First-principles data

Crystal & Symmetry & System & Theory & Volume [Å³/atom] & experimental value \\
\hline
Ti2MoSe6 & C2/m & - & rVV10 & 22 & - \\
AlRhCu2 & P4/mmm & - & SevenNet-l3i5 (machine-learned potential) & 13 & - \\
RuSi2 & Fm-3m & - & PBE & 15 & - \\
NiReAs & F-43m & - & rSCAN & 15 & - \\
InTe & P63/mmc & - & PET-OMat-S+D3(BJ) (machine-learned potential) & 35 & InTe (Fm-3m): volume = 29.22 Å³/atom (diffraction) \\
Pb2TiTaO6 & P4/mmm & - & rev-vdW-DF2 & 13 & - \\
MgZn5Se6 & P3m1 & - & LDA & 22 & - \\
Cu3PAs & P-6m2 & at 8 gigapascals & MACE-MPA-0 (machine-learned potential) & 16 & - \\
Ni4CrLi3O8 & C2/m & - & PBE+U & 9 & - \\
Ru3Ir2Co & C2/m & +0.5% biaxial strain in the (100) plane & PBEsol & 13 & - \\
T′-PdLa2O4 & I4/mmm & - & PBEsol & 15 & volume = 14.82 Å³/atom (diffraction) \\
VInO4 & Cmmm & - & MACE-MPA-0 (machine-learned potential) & 12 & VInO4 (Cmcm): volume = 13.53 Å³/atom (diffraction) \\